Simulation summary

We ran OFR2 on the Li-Ca-Mg-Au compound LiCa₂Mg₃Au₆ in Cmmm and found that its formation energy from the elements is -0.60 eV atom⁻¹.

We ran r2SCAN+SOC on La₃Y₃In₂GaGe₃ in C2 and found that its formation energy from the elements is -0.80 eV atom⁻¹.

We ran HSE06 hybrid DFT on yttrium(III) selenide (Y₂Se₃) in C2/m and found that its formation energy from the elements is -2.17 eV atom⁻¹.

When Ag2GeSTe2 in Cmc21 is calculated with PET-OMat-S (machine-learned potential), the formation energy from the elements is -0.11 eV atom⁻¹.

When the Ag-Pd-Al compound AgPd₅Al₄ in P4/mmm is calculated with PET-OMat-S (machine-learned potential), the formation energy from the elements is -0.77 eV atom⁻¹.

When InGaAs₂O₈ in P1̄ is calculated with SCAN (remark: doubtful: it includes the strain energy of another functional's geometry), the formation energy from the elements is -1.60 eV atom⁻¹.

When the Hf-Pd-In compound HfPdIn₂ in P4/mmm is calculated with rev-vdW-DF2, the formation energy from the elements is -0.38 eV atom⁻¹.

We ran HSE06 hybrid DFT on the Mg-Rh-In compound MgRh₂In in Fm3̄m (remark: doubtful: it includes the strain energy of another functional's geometry) and found that its formation energy from the elements is -0.75 eV atom⁻¹.

When the Ca-In-Sn compound CaIn₂Sn₂ in P3̄m1 is calculated with DFT (PBEsol), the formation energy from the elements is -0.27 eV atom⁻¹.

When La₂Ag₂SiZn in P3m1 is calculated with HSE06 hybrid DFT (remark: doubtful: it includes the strain energy of another functional's geometry), the formation energy from the elements is -0.43 eV atom⁻¹.

We ran r2SCAN meta-GGA on Ga2Sc2AlN5 in R3m and found that its formation energy from the elements is -1.18 eV atom⁻¹.

When Ga₃Al₂N₄Sb in R3m is calculated with DFT-LDA (remark: doubtful: it includes the strain energy of another functional's geometry), the formation energy from the elements is -0.90 eV atom⁻¹.

We ran DFT (PBEsol) on ZnGaPO in Pca2₁ and found that its formation energy from the elements is -0.86 eV atom⁻¹.

We ran PET-OMat-S (machine-learned potential) on InCu₃S₂ (indium copper sulfide) in C2/m and found that its formation energy from the elements is -0.18 eV atom⁻¹.

When NbZr₄TiN₆ (niobium zirconium titanium nitride) in P4mm is calculated with r2SCAN+D3(BJ)-ATM, the formation energy from the elements is -1.84 eV atom⁻¹.

When Ga3AlPBi3 in Pmm2 is calculated with r2SCAN+D3(BJ) (remark: doubtful: it includes the strain energy of another functional's geometry), the formation energy from the elements is -0.09 eV atom⁻¹.

When the W-Ni-Cd compound WNi₃Cd₂ in P4/mmm is calculated with DFT (PBEsol), the formation energy from the elements is 0.03 eV atom⁻¹.

When Ba₂SrP₂O₆ in C2/m is calculated with r2SCAN meta-GGA, the formation energy from the elements is -2.50 eV atom⁻¹.

When the Ti-Ag compound TiAg₅ in P6̄2m is calculated with HSE06 hybrid DFT, the formation energy from the elements is 0.13 eV atom⁻¹.

When ordered In₁.₅Al₀.₅P in Ibam is calculated with DFT (PBEsol), the formation energy from the elements is -0.03 eV atom⁻¹.

When Sn₂PtS₆ (tin platinum sulfide) in P3̄m1 is calculated with rev-vdW-DF2, the formation energy from the elements is -0.49 eV atom⁻¹.

When Ti2Pd2NiCuZn2 in P-4m2 is calculated with PET-OMat-S (machine-learned potential), the formation energy from the elements is -0.40 eV atom⁻¹.

We ran MACE-MPA-0 (machine-learned potential) on Th₄SiGe₃Se₄ in C2/m and found that its formation energy from the elements is -1.27 eV atom⁻¹.

We ran DFT-LDA on cristobalite-type PNO in I2₁2₁2₁ and found that its formation energy from the elements is -1.46 eV atom⁻¹. As measured, PNO (alloy, I-42d) has a formation enthalpy of -1.284 eV/atom (298 K, high-temperature solution calorimetry in sodium molybdate melt).